DFT results

α-Fe / PBE+rVV10L / magnetic moment per atom: 2.17 μ_B/atom; vs experimental value: saturation moment per atom = 2.2 μB (bcc)
LuAlTa2O8 (lutetium aluminum tantalum oxide) in No. 71 / mBJ / reciprocal of the direction-averaged inverse hole effective mass: 1.528 m₀
Ti-Ru-Ni-Al compound TiRuNiAl in No. 99 / PET-OMat-S (machine-learned potential) / ΔH_f: -0.66 eV per atom
ZnHgS2 in Cm / r²SCAN / Hg–neighbour distance averaged over the 4 closest atoms: 2.565 Å
ordered In0.25Ga0.75N in No. 156, neutral N vacancy (VN) (site 2 of 4), 32-atom cell / GGA-PBE / average outward displacement of the defect's nearest neighbors: -0.031 Å / maximum host-atom displacement: 0.124 Å
LiAg2Ga in Fm-3m, Pd substituting for Ag, 1 in 16 / PET-OMat-S (machine-learned potential) / substitution energy E_sub: -0.73 eV
Ni-Ag-Al compound NiAg2Al3 in No. 123, (110) surface, 4.2 Å film / DFT-LDA (remark: doubtful: it includes the strain energy of another functional's geometry) / surface energy: 1.45 J/m²
1T-SSeSn / MACE-MPA-0+D3(BJ) (machine-learned potential) / V/N: 24.0 Å³ per atom
Sn2Ge2H, sheet / PBE+D3(BJ) (remark: doubtful) / workfunction: 4.27 eV
B1 OZn, Au at the Zn position (AuZn), 1 in 16 / PBE+D3 / net μ_spin per cell: 0.969 μB / largest atomic spin magnetic moment: 0.432 μB
defect chalcopyrite Al2CdSe4 in No. 82, neutral interstitial Cd (Cd_i), 35-atom cell / r²SCAN / calculated maximum bandgap in the neighbourhood of the Fermi energy: 2.511 eV / calculated highest occupied to lowest unoccupied eigenvalue gap: 0.000 eV; vs experimental value: undoped Al2CdSe4 (I-4): band gap = 3.08 eV (13 K, optical energy gap)
CsCl-type AgSc, Mg at the Ag position (MgAg), 1 in 16 / r²SCAN / unit-cell parameter a: 3.427 Å / average distance from the dopant site to its 8 nearest neighbors: 3.035 Å / ΔV/V (per-atom volumes): 0.770 %
NaBiO2 (sodium bismuth oxide) in No. 11 / GGA-PBE / ΔH_f: -1.23 eV per atom
Cd8S4SeTe3 in No. 156 / PET-OMAD-S (machine-learned potential) / Debye temperature (elastic): 168.2 K
L10 AuPd, (110) surface, 12.0 Å film / DFT-LDA / surface energy: 1.96 J/m²
ZnPtAs2 (zinc platinum arsenide) in No. 160, (11-20) surface, 4.1 Å film / GGA-PBE / average nearest-neighbor distance: 2.406 Å / separation of the film's two opposite outermost atomic planes: 3.325 Å / shortest interatomic distance d_min: 2.390 Å